formula	space group	functional	remark	result	observed
PbAg₂GeO₄	Ama2	MACE-MPA-0 (machine-learned potential)	-	energy of formation -1.05 eV/atom	-
SnGe	P63/mmc	PET-OMat-S (machine-learned potential)	-	volume 25.4 Å³/atom	-
MnTiCa₂O₆	P4/mmm	SevenNet-l3i5 (machine-learned potential)	not the ground state	volume 11.4 Å³/atom	-
CuSO₄ (copper sulfate)	Pmn2₁	SevenNet-l3i5 (machine-learned potential)	-	volume 12.7 Å³/atom	CuSO4 (Pnma): volume = 11.27 Å³/atom (100 K, diffraction)